rev-vdW-DF2 predicts that cubic Cl (space group I-43m, cubic) (remark: doubtful: two programs disagree under rev-vdW-DF2) has an atomic volume of 47 Å³/atom. Experiment gives Cl (Cmce) a volume of 28.35 Å³/atom (100 K, diffraction).
r²SCAN+rVV10 predicts that trigonal V4ZrS10 (space group P-3m1, trigonal) (under biaxial strain of -1% in the (0001) plane) has an atomic volume of 18 Å³/atom.
rev-vdW-DF2 predicts that trigonal V2Pt3S4Se6 (space group P3m1, trigonal) (under biaxial strain of +0.75% in the (0001) plane) has an atomic volume of 20 Å³/atom.
r²SCAN+SOC predicts that SrAgPb (space group P-62m) has an atomic volume of 28 Å³/atom.
r²SCAN+rVV10 predicts that Pd2NiSn4 (space group R-3m) has an atomic volume of 20 Å³/atom.
GFN1-xTB (tight binding) gives cubic B4As3N (space group P-43m, cubic) an atomic volume of 11 Å³/atom.
DFT (PBEsol) gives monoclinic CaCdMn8As4 (space group P2/m, monoclinic) (remark: doubtful: the cells may be in different spin or electronic states, so their differences needn't come from the stated change) an atomic volume of 15 Å³/atom.
DFT (PBEsol) gives cubic Ge2TiSnO6 (space group Fm-3m, cubic) an atomic volume of 12 Å³/atom.
DFT (PBEsol) predicts that rhombohedral Sc5Hf3O8 (space group R-3m, rhombohedral) has an atomic volume of 11 Å³/atom.
DFT (PBEsol) predicts that cubic Au3SO4F (space group P-43m, cubic) has an atomic volume of 14 Å³/atom.
r2SCAN meta-GGA predicts that rhombohedral CoPtFe5 (space group R3m, rhombohedral) has an atomic volume of 13 Å³/atom.
PET-OMAD-S (machine-learned potential) predicts that hexagonal SrAuAs (space group P-6m2, hexagonal) (under biaxial strain of +1.2% in the (0001) plane) has an atomic volume of 25 Å³/atom.
r2SCAN meta-GGA predicts that Hf2ZrFe4Ge4 (space group Immm) (remark: doubtful) has an atomic volume of 15 Å³/atom.
rVV10 predicts that triclinic AgSb2F12 (space group P-1, triclinic) (under biaxial strain of -1.6% in the (001) plane) has an atomic volume of 14 Å³/atom. When unstrained AgSb2F12 (P-1) is measured, the volume is 14.65 Å³/atom (diffraction).
DFT-LDA gives Pb2FeH6 (space group Fm-3m) an atomic volume of 10 Å³/atom.
rSCAN gives tetragonal HfMn2P2 (space group I4/mmm, tetragonal) an atomic volume of 13 Å³/atom.
PET-OMat-S (machine-learned potential) predicts that tetragonal GdTe2 (space group P4/nmm, tetragonal) (under uniaxial strain of -1% in the [001] direction) has an atomic volume of 30 Å³/atom.
DFT (PBEsol) gives hexagonal CaAgAs (space group P-6m2, hexagonal) an atomic volume of 22 Å³/atom. In the lab, CaAgAs (P-62m) shows a volume of 21.32 Å³/atom (diffraction).
optB88-vdW gives cubic Nb3Au (space group Pm-3n, cubic) an atomic volume of 18 Å³/atom. In experiments on it, the volume is 17.66 Å³/atom (diffraction).
r2SCAN meta-GGA gives β-cristobalite SiO2 (space group I-42d) (+1.2% biaxial strain in the (100) plane) an atomic volume of 15 Å³/atom. In experiments on unstrained SiO2 (P3121), the volume is 12.58 Å³/atom (diffraction).
DFT (PBEsol) gives tetragonal WRu8 (space group I4/mmm, tetragonal) an atomic volume of 14 Å³/atom.
DFT (PBEsol) predicts that cubic Au2Ga (space group Fm-3m, cubic) has an atomic volume of 19 Å³/atom. Measurements on Au2Ga (Cmc21) find a volume of 16.81 Å³/atom (diffraction).
revTPSS gives tetragonal CsBe4P3 (space group P4/mmm, tetragonal) an atomic volume of 17 Å³/atom.
HSE06+D3 predicts that monoclinic C14H18Au2Cl4N2 (space group C2/m, monoclinic) (under biaxial strain of -0.75% in the (001) plane) has an atomic volume of 11 Å³/atom. Measurements on unstrained C14H18Au2Cl4N2 (C2/m) find a volume of 11.88 Å³/atom (298 K, diffraction).